Computed values

ZnY2Pd3 in P4/mmm; DFT-LDA; average volume per atom 17.9 A^3/atom
InAl2As3 in Imm2; GFN1-xTB (tight binding); average volume per atom 22.8 A^3/atom
Cu7Au3 in C2/m; r2SCAN meta-GGA; average volume per atom 13.4 A^3/atom
Ti2NbGa2 in P4/mbm; r2SCAN meta-GGA; average volume per atom 16.3 A^3/atom
SnRb2Po2 in Ibam; DFT (PBEsol); average volume per atom 47.0 A^3/atom
PdHgIn4 in Imma; PET-MAD-S 1.6 (machine-learned potential); average volume per atom 24.0 A^3/atom
AlCoMnTa in F-43m, +1.6% biaxial strain in the (110) plane; GAM; average volume per atom 13.3 A^3/atom
Al5Ti4Pt in P4/m, +2.4% uniaxial strain along [001]; SevenNet-l3i5 (machine-learned potential) (remark: doubtful: it relaxed to a cell whose proportions differ from the given one's by over 8%); average volume per atom 15.9 A^3/atom
InCaI3 in P21/m; vdW-DF3-opt1; average volume per atom 39.7 A^3/atom
Zn2AuPd5Ca8 in Fmm2, Fmm2 order with 17% unlike pairs; r2SCAN meta-GGA; average volume per atom 24.3 A^3/atom
Ta6W in R-3; DFT (PBEsol); average volume per atom 17.4 A^3/atom
Al5CoNbTi3 in P4mm, -1% uniaxial strain along [001]; r2SCAN meta-GGA; average volume per atom 15.1 A^3/atom
Co7Ti in P-6m2; MEAM (force field); average volume per atom 11.4 A^3/atom
Co5Tb2LiB2 in P4/mbm; DFT (PBE); average volume per atom 12.7 A^3/atom
Nb3ZrSe8 in R-3m, +1.2% biaxial strain in the (0001) plane; rev-vdW-DF2; average volume per atom 23.4 A^3/atom
Sn2Si5C6Ge in R3m, at 5 GPa; DFT (PBEsol); average volume per atom 12.7 A^3/atom
Co3V2 in Cmcm; HSE06 hybrid DFT; average volume per atom 11.1 A^3/atom
CuCsO in I4/mmm; DFT (PBEsol); average volume per atom 23.7 A^3/atom [measured: CuCsO (Ama2): volume 25.60 Å³/atom (diffraction)]
InAg2LaO2Se2 in P4mm; DFT (PBEsol); average volume per atom 18.4 A^3/atom
Mg2Sn5S5Se2 in R3m; MACE-MPA-0 (machine-learned potential); average volume per atom 23.9 A^3/atom
Fe3B (triiron boride) in Pnma; MACE-MPA-0 (machine-learned potential); average volume per atom 9.8 A^3/atom
SiO2 (silicon dioxide) in I41/amd; vdW-DF2; average volume per atom 9.1 A^3/atom [measured: SiO2 (P3221): volume 12.55 Å³/atom (diffraction)]
HfZrNi2Au in Cmmm, -1% biaxial strain in the (001) plane; BEEF-vdW; average volume per atom 16.4 A^3/atom
CsCuSe in Cmcm; DFT (PBEsol); average volume per atom 35.4 A^3/atom